Calculated properties

HSEsol gives MnWIr6 (P-6m2) (remark: not the ground state) a mean atomic volume of 13.9 Å^3/atom.
DFT (r2SCAN) gives Ca2Cu2Ga (Immm, no. 71) a mean atomic volume of 20.5 Å^3/atom.
r2SCAN+D3(BJ) gives W3Se4STe (Cm) a mean atomic volume of 21.0 Å^3/atom.
DFT (r2SCAN) gives SrPtIn (P213) a mean atomic volume of 29.0 Å^3/atom.
DFT (PBEsol) predicts that Ti6RhCu (I4/mmm, no. 139) has a mean atomic volume of 15.3 Å^3/atom.
DFT (r2SCAN) predicts that Y2Al (Pnma, no. 62) has a mean atomic volume of 26.7 Å^3/atom.
MACE-MPA-0 (machine-learned potential) gives Mg8Au3Sn2 (Cmmm, no. 65) a mean atomic volume of 23.0 Å^3/atom.
EAM (force field) gives CoNiCuAl (F-43m, no. 216) a mean atomic volume of 12.5 Å^3/atom.
r2SCAN+SOC predicts that YRhAu2 (I4/mmm, no. 139) has a mean atomic volume of 18.1 Å^3/atom.
DFT (r2SCAN) predicts that CaCu2Al2 (I4/mmm, no. 139) has a mean atomic volume of 17.8 Å^3/atom.
DFT (r2SCAN) predicts that Cs3RbCd2Pb2 (Pm, no. 6) has a mean atomic volume of 46.8 Å^3/atom.
DFT (PBEsol) gives CoNiSi2 (P21, no. 4) a mean atomic volume of 10.8 Å^3/atom.
MACE-MPA-0 (machine-learned potential) gives CsAlSe2 (C2/c) a mean atomic volume of 35.7 Å^3/atom.
DFT (PBEsol) predicts that LaFeGe2 (P21/m, no. 11) has a mean atomic volume of 18.7 Å^3/atom.
DFT (r2SCAN) gives YGaSc4Al4N10 (C2, no. 5) a mean atomic volume of 10.4 Å^3/atom.
DFT (r2SCAN) predicts that Zr3Ni (Cmcm, no. 63) has a mean atomic volume of 19.9 Å^3/atom.
vdW-DF3-opt1 predicts that HfO2 (P42/nmc, no. 137) has a mean atomic volume of 10.9 Å^3/atom. Experiment gives HfO2 (P21/c) a volume of 11.53 Å³/atom (diffraction).
hybrid DFT (HSE06) predicts that Pt2Co5Cu (Cmmm, no. 65) (remark: doubtful: it relaxed to a cell whose proportions differ from the given one's by over 8%) has a mean atomic volume of 13.3 Å^3/atom.
SevenNet-l3i5 (machine-learned potential) predicts that FeIrCo4 (Pmmm) (remark: not the ground state) has a mean atomic volume of 11.4 Å^3/atom.
hybrid DFT (HSE06) gives BeAg2SiTe2Se2 (C2) a mean atomic volume of 25.1 Å^3/atom.
r2SCAN+D3(BJ)+SOC predicts that MgLaZnIn (F-43m) has a mean atomic volume of 24.0 Å^3/atom.
HISS gives AgAu3Sn4Sb4 (P-43m, no. 215) a mean atomic volume of 26.0 Å^3/atom.
hybrid DFT (HSE06) gives scheelite CaWO4 a mean atomic volume of 13.2 Å^3/atom. Experiment gives it a volume of 13.04 Å³/atom (298 K, diffraction).
DFT (r2SCAN) gives Nb4Ir5Zn (P4/mmm, no. 123) a mean atomic volume of 15.4 Å^3/atom.
DFT (PBEsol) gives Ru2CoCuAl4 (P4mm, no. 99) a mean atomic volume of 12.7 Å^3/atom.
DFT (r2SCAN) gives YCu2Si2 (Fmmm) a mean atomic volume of 15.6 Å^3/atom.
r2SCAN+rVV10 predicts that TaAuZn2 (Cmmm, no. 65) has a mean atomic volume of 15.5 Å^3/atom.
MACE-MPA-0 (machine-learned potential) gives Ba2Cd (I4/mmm, no. 139) a mean atomic volume of 46.8 Å^3/atom. As measured, it has a volume of 46.23 Å³/atom (diffraction).
DFT (PBEsol) predicts that Sc5CO5 (C2/m, no. 12) has a mean atomic volume of 11.7 Å^3/atom.
DFT (r2SCAN) gives Hf8Ni4AsP3 (Cm, no. 8) a mean atomic volume of 16.3 Å^3/atom.
DFT (PBEsol) predicts that Sn3Pb (I-42d) has a mean atomic volume of 28.1 Å^3/atom.
MACE-MPA-0 (machine-learned potential) gives La2CoIr3 (R-3m) a mean atomic volume of 18.7 Å^3/atom.